Calculated properties

[BLYP] iseite (Mn2Mo3O8): Mn spin moment = 3.96 μ_B, Mo spin moment = 0.01 μ_B [experimental value: ordered moment = 4.3 μB (for Mn, 4.2 K, neutron powder diffraction)]
[RPBE] CdI2-type I2Mn: Mn spin moment = 4.49 μ_B [experimental value: ordered moment = 4.6 μB (trigonal, for Mn, 1.3 K)]
[PBE] MnGeO3 (Pbca): Mn spin moment = 4.06 μ_B [experimental value: ordered moment = 4.04 μB (orthopyroxene (enstatite type), for Mn, 4.2 K, second Mn sublattice, neutron diffraction)]
[B3LYP] As2BaMn2 (I4/mmm, tetragonal): Mn spin moment = 4.17 μ_B [experimental value: ordered moment = 3.88 μB (tetragonal ThCr2Si2-type, for Mn, 10 K, neutron powder diffraction)]
[r2SCAN] Mn3O4 (I41/amd): Mn spin moment = 3.92 μ_B [experimental value: ordered moment = 4.65 μB (for Mn, the largest, on the Mn²⁺ site, at 4.2 K, by neutron diffraction)]
[HSE06+D3] BaMn2Sb2 (I4/mmm) (remark: D3 may have made this false): Mn spin moment = 4.33 μ_B [experimental value: ordered moment = 3.83 μB (for Mn, at 6 K, by neutron diffraction, on a single crystal)]
[BEEF-vdW] ZnMn2O4 (I41/amd): Mn spin moment = 3.19 μ_B
[BLYP] CdCl2-type Cl2Mn (remark: it relaxed far from the starting structure): Mn spin moment = 4.38 μ_B
[PBE] B20 MnSi (P213): Mn spin moment = 0.99 μ_B [experimental value: ordered moment = 0.4 μB (B20, for Mn, approximate, helical ordered state)]
[r2SCANh] L12 Mn3Ir (Pm-3m): Mn spin moment = 4.12 μ_B [experimental value: ordered moment = 2.6 μB (L12 (AuCu3 type), for Mn)]
[LDA] Mn15Si26 (I-42d, tetragonal): Mn spin moment = 0.00 μ_B
[revPBE] tetragonal BMn2 (I4/mcm, tetragonal): Mn spin moment = 1.52 μ_B, B spin moment = 0.00 μ_B
[r2SCAN+D4] pyrophanite (MnO3Ti) (R-3, rhombohedral): Mn spin moment = 4.04 μ_B [experimental value: ordered moment = 4.529 μB (for Mn, 5 K, neutron powder diffraction)]
[PBEsol] thortveitite-type Mn2O7P2: Mn spin moment = 4.09 μ_B
[vdW-DF-cx] half-Heusler MnNiSb: Mn spin moment = 3.57 μ_B, Ni spin moment = 0.29 μ_B [experimental value: ordered moment = 3.79 μB (for Mn, at 15 K, by polarised neutron scattering), ordered moment = 0.19 μB (for Ni, at 15 K, by polarised neutron scattering)]
[PBEsol] cubic perovskite F3KMn: Mn spin moment = 4.06 μ_B [experimental value: ordered moment = 5.1 μB (perovskite, for Mn, neutron diffraction)]